Calculated properties

SnSSe in Imma, (110) surface, 10.6 Å film / HSE06@PBE / ionization potential: 6.38 eV
TiPdGe in P31m, trigonal, neutral titanium vacancy defect, 27-atom cell, from the pure elements / PET-OMat-S (machine-learned potential) / formation energy: 2.03 eV
AlTaO4(100) in C2/m, monoclinic, 5.8 Å film / DFT-LDA / electron affinity: 3.75 eV
tetragonal BiOBr in P4/nmm, tetragonal, 2D form, 1 layer / HSE06@PBE / calculated smallest direct gap: 4.023 eV [experiment: bulk BiOBr (P4/nmm): smallest direct gap 3.0 eV (293 K, optical absorption)]
SnSbPS6 in R3 / HSEsol / calculated widest gap near the Fermi level: 1.505 eV / calculated gap between filled and empty levels: 1.505 eV
SnC in Fm-3m / PET-OMat-S (machine-learned potential) / volume: 13.7 Å³/atom
sphalerite (ZnS), neutral sulfur vacancy defect, 32-atom cell, Zn-rich / DFT (r2SCAN) / formation energy: 2.21 eV
SnO2 in P3221, trigonal / MACE-MPA-0 (machine-learned potential) / volume: 19.4 Å³/atom [experiment: SnO2 (P42/mnm): volume 11.91 Å³/atom (diffraction)]
Ga2CO(11-20) in P3m1, trigonal, 10.0 Å film / DFT (PBE) / surface energy: 1.01 J/m2
GeC in P63/mmc, hexagonal, 2D form, 2 layers / rev-vdW-DF2 / cleavage energy: 0.32 J/m2
Si2CGe in P63mc, N substituting for C, 1 in 8 / MACE-MPA-0 (machine-learned potential) / substitution energy: -0.54 eV
ordered Sn0.5Si0.5O2(100) in Pmn21, orthorhombic, 8.9 Å film / DFT (PBE) / electron affinity: 6.02 eV
In8Sb3PAs4 in R3m / DFT (PBEsol) / energy of mixing from In2PAs and In2SbAs in the R3m structure: 9.580 meV/atom
ordered Zr0.5Ti0.5O2(010) in P21/m, monoclinic, 7.7 Å film / DFT (r2SCAN) / surface energy: 0.57 J/m2
Li8S3O in Pm-3m, cubic / DFT (PBEsol) / mean electronic relative permittivity: 3.856
Al5GeH18 in C2, monoclinic, far pair / DFT (PBE) (remark: doubtful: it includes the strain energy of another functional's geometry) / interaction energy of the pair (negative for attraction): -0.497 eV
antifluorite K2S, neutral potassium vacancy defect, 24-atom cell / TPSS / net spin moment of the cell: 0.993 μB / largest spin moment on one atom: 0.105 μB
B20 MnSi(001), 8.9 Å film / DFT (PBEsol) / magnetic moment: 0.76 μB/atom
VCrTe3 in R-3, rhombohedral / DFT (PBE) / volume: 25.1 Å³/atom
Bi2OSe2(100) in P4/nmm, tetragonal, 8.1 Å film / HSE06@PBE / electron affinity: 4.32 eV
TiCrSb2, (10-10) surface slab, about 14 Å thick, with Bi for the outermost Sb / DFT (PBEsol) / density of states within about 0.2 eV of the Fermi level: 0.562 states/eV per atom / spin polarisation near the Fermi level: -2.95 % / largest spin moment on one atom: 2.861 μB
orthorhombic SiS2 in Ibam, orthorhombic, neutral sulfur vacancy defect, 36-atom cell / r²SCAN+D3(BJ) / calculated widest gap near the Fermi level: 3.114 eV / calculated gap between filled and empty levels: 3.114 eV
NaCrSe2 in R-3m, (11-20) surface, 5.6 Å film / DFT (PBEsol) / mean distance to the nearest neighbour: 2.559 Å / distance between the film's outermost nuclei: 4.279 Å / shortest distance between two atoms: 2.400 Å
fcc Mg, neutral magnesium self-interstitial, 27-atom cell, from the pure elements / RPBE / formation energy: 2.29 eV